First-principles data

At the PET-OMat-S (machine-learned potential) level, monoclinic V₂Re₂C₃ [C2/m] shows an average volume per atom of 10.3 A^3/atom. According to MACE-MPA-0 (machine-learned potential), SnMn2F6 [P-31m] has an average volume per atom of 16.2 A^3/atom. According to PET-OMAD-S (machine-learned potential), tetragonal Ag₂NiAu [P4/mmm] (1.5 GPa) has an average volume per atom of 14.9 A^3/atom. At the r2SCAN meta-GGA level, hexagonal MoRuCo [P6₃/mmc] shows an average volume per atom of 13.0 A^3/atom. According to GFN1-xTB (tight binding), PtCo2Ni2Si10 [R3m] (remark: doubtful: it relaxed to a cell whose proportions differ from the given one's by over 8%) has an average volume per atom of 15.6 A^3/atom. According to DFT (PBEsol), triclinic W₂CoRh [P1] has an average volume per atom of 13.7 A^3/atom. At the DFT (PBEsol) level, orthorhombic Fe₆In₂SnPb₃ [Imm2] (remark: not the ground state) shows an average volume per atom of 18.1 A^3/atom. At the DFT (PBEsol) level, monoclinic Pt₅Cu₇ [Cm] (-1.5% (001) biaxial strain) shows an average volume per atom of 12.9 A^3/atom. At the PET-OMAD-S (machine-learned potential) level, trigonal InAl₂N₂As [P3m1] shows an average volume per atom of 15.8 A^3/atom. At the r2SCAN meta-GGA level, cubic PtCuGaAl [F4̄3m] shows an average volume per atom of 13.8 A^3/atom. Experiment gives C6H8O4 (P-1) a volume of 9.30 Å³/atom (150 K, diffraction). According to SevenNet-0+D3(BJ) (machine-learned potential), triclinic C₆H₈O₄ [P1̄] has an average volume per atom of 8.8 A^3/atom. As measured, VIr (P4/mmm) has a volume of 13.79 Å³/atom (diffraction). At the DFT-LDA level, cubic VIr [Pm3̄m] (remark: doubtful) shows an average volume per atom of 13.5 A^3/atom.